crystal & symmetry & case & expt. & method & remark & computed E$_{gap}$ [eV] \\
\hline
copper germanate(0 1 0) slab & #14 & 10.1 Å film & bulk CuGeO3 (orthorhombic chain germanate, Pmma): band gap 3.5 eV (optical absorption) & HSE06 & doubtful: two programs disagree under PBEsol & 3.17 \\
lacunar spinel Ti$_{4}$GaS$_{8}$ & - & - & - & PBEsol & - & 0.00 \\
CoPTe(0 1 0) slab & #14 & 5.8 Å film & - & r2SCAN & - & 0.24 \\
MgZrN$_{2}$(1 0 0) slab & #62 & 9.6 Å film & - & HISS & - & 3.28 \\
Zr$_{5}$C$_{2}$N$_{3}$(1 1 0) slab & #139 & 6.9 Å film & - & r2SCAN & - & 0.00 \\
LaPdSn$_{2}$(0 0 1) slab & #63 & 6.9 Å film & - & HSE06 & - & 0.00 \\
Ba$_{3}$MnSb$_{2}$O$_{6}$(10$\bar{1}$0) slab & #164 & 10.0 Å film & - & r2SCAN & - & 0.94 \\
InGaSSe & P3m1 & - & - & HISS & - & 1.87 \\